DFT results

La2GeI2 (P-3m1) by r²SCAN+rVV10 -> enthalpy of formation -1.5 eV atom⁻¹
ordered Rb0.5Na2.5As (P-3m1) by r²SCAN+rVV10 -> magnetization M 0.0 Bohr magnetons per atom
LiSbS2 (Cc) by HSE06 -> calculated min. direct gap 0.42 eV
Sr2Ta3O9 (P4/mbm) by r²SCAN -> mass per unit volume 7.58 g cm⁻³, energy relative to the most stable decomposition products 26 meV/atom, cohesive energy E_c 7.03 eV atom⁻¹, density of states at the Fermi level 0.24 per eV per atom
magnesium hexafluorotitanate (MgTiF6) (Fm-3m) by HSE06 -> calculated min. direct gap 6.94 eV, mass per unit volume 2.71 g cm⁻³, energy relative to the most stable decomposition products -80 meV/atom
Dy3Pd2Si3 (Cmcm) by PBE -> mass per unit volume 8.29 g cm⁻³, energy relative to the most stable decomposition products 7 meV/atom, density of states at the Fermi level 0.37 per eV per atom
TlBaPO4 (P-3m1) by HSEsol -> volume per atom 16 Å3/atom
tribarium tungstate (Ba3WO6) (I4/m) by HSE06 -> enthalpy of formation -2.7 eV atom⁻¹
NiNbCl6 (P312) by r²SCAN+U (remark: the magnetic order is undecided) -> magnetization M 0.0 Bohr magnetons per atom
wurtzite InP (P63mc) by GW (G0W0 from r²SCAN) -> calculated band gap 1.5 eV; vs lab value: InP (P63mc): band gap = 1.42 eV (nanostructure, 300 K, photoluminescence)
La2Be2TiO7 (P21) by r²SCAN -> enthalpy of formation -3.3 eV atom⁻¹
LiPt2Cu (P63/mmc) by r²SCAN -> enthalpy of formation -0.4 eV atom⁻¹
LaPtGe (I41md) by the RPA on formation and cohesion (on PBEsol's orbitals) -> energy of formation from the elements within the RPA -1.08 eV atom⁻¹
YAuSb (F-43m) by r²SCAN -> enthalpy of formation -0.8 eV atom⁻¹
Au3ScCl6 (C2/m) by r²SCAN+D4 -> volume per atom 24 Å3/atom
RaB2O3F2 (P321) by HSE06 -> volume per atom 12 Å3/atom
Na5TlGa4 (I41/a) by r²SCAN -> enthalpy of formation -0.1 eV atom⁻¹
Li2TlCuCl4 (I-42m) by r²SCAN -> volume per atom 23 Å3/atom
MnV2O4 (I41/a) by PBEsol+U, of the electrons alone, at long wavelengths -> n 2.406, birefringence magnitude 0.092
RuRh2B2 (R3m) by PBE -> magnetization M 0.0 Bohr magnetons per atom
Si4O7(OH)2 (C2/c) by r²SCAN+rVV10 -> mass per unit volume 2.42 g cm⁻³, energy relative to the most stable decomposition products 36 meV/atom, cohesive energy E_c 5.93 eV atom⁻¹
Cs3Ca2H7 (I4/mmm) by PBE -> volume per atom 22 Å3/atom
WNiIr (Ama2) by r²SCAN -> volume per atom 13 Å3/atom
NaLiGeF6 (P-31c) by r²SCANh -> volume per atom 12 Å3/atom